Computed values

Formula & Space group & System & Method & Average volume per atom [Å^3/atom] & experiment \\
\hline
Ru$_{3}$CoW & Cm, #8 & under uniaxial strain of +0.5% in the [001] direction & PET-OMAD-S (machine-learned potential) & 13.2 & - \\
C$_{2}$N$_{4}$O$_{4}$Te$_{3}$ & C2/c, #15 & under uniaxial strain of -2.4% in the [010] direction & HSE06+D3 & 18.5 & - \\
Ce2Li2O2TeS & Imma & - & SOGGA & 17.8 & - \\
FeRuP$_{2}$ & P2$_{1}$/m, #11 & biaxial ε$_{∥}$ = -0.5%, (001) plane & PBEsol & 12.0 & - \\
Al$_{8}$Ga$_{4}$PtNiLa$_{2}$ & I4/mmm, #139 & - & vdW-DF3-opt1 & 18.3 & - \\
HgB$_{2}$GeO$_{6}$ & R$\bar{3}$, #148 & - & MACE-MPA-0 (machine-learned potential) & 10.5 & - \\
Ag$_{3}$ZnCd$_{6}$Sr & Amm2, #38 & - & r2SCAN+D3(BJ)-ATM & 21.7 & - \\
AlZn$_{2}$AgLa$_{4}$ & C2/m, #12 & ordered variant in R$\bar{3}$m & PBEsol & 25.8 & - \\
AlHf$_{4}$C$_{2}$Se & P$\bar{6}$m2, #187 & biaxial ε$_{∥}$ = +0.75%, (0001) plane & r²SCAN & 16.3 & - \\
NiFe$_{7}$ & Pmmm, #47 & - & MACE-MPA-0 (machine-learned potential) & 11.8 & - \\
NbAu & P4/mmm & - & r²SCAN & 17.4 & - \\
zinc-blende HgSe & F$\bar{4}$3m, #216 & - & PBEsol & 29.0 & volume = 28.07 Å³/atom (diffraction) \\